## L12 Mn₃Ge
r2SCAN+rVV10 results
heat of formation: -0.1 eV atom⁻¹

## MgZrCu4 (F-43m)
BLYP results
electronic DOS in a window of about ±0.2 eV centered on the Fermi energy: 0.480 states/eV per atom

## RhNiPt₂Al₄ (Imm2, #44), ε_[010] = -0.8%, uniaxial
r2SCAN results
remark: doubtful: the k-mesh, or the interpolation on it, may be too coarse
unit-cell edge length a: 5.951 Å
unit-cell edge length c: 12.25 Å

## Hf4N3 (R-3m), +1.5% biaxial strain in the (0001) plane
PBEsol results
cell volume per atom: 13 Å³ per atom

## Ti₃WCu₂ (P4/mmm, #123)
r2SCAN results
heat of formation: 0.0 eV atom⁻¹

## Ba₂Ag₄InSn₃ (P4̄m2, #115)
PBEsol results
heat of formation: -0.4 eV atom⁻¹

## C8H20Cu2I2N4S4 (P-1), at 2 GPa
M06 results
theoretical band gap E_g: 4.0 eV

## fluorite-type SiO2 (Fm-3m)
r2SCAN results
heat of formation: -1.7 eV atom⁻¹
measured: SiO2 (P3221): formation enthalpy = -910.6 kJ/mol, or -3.146 eV/atom (298.15 K, CODATA key value)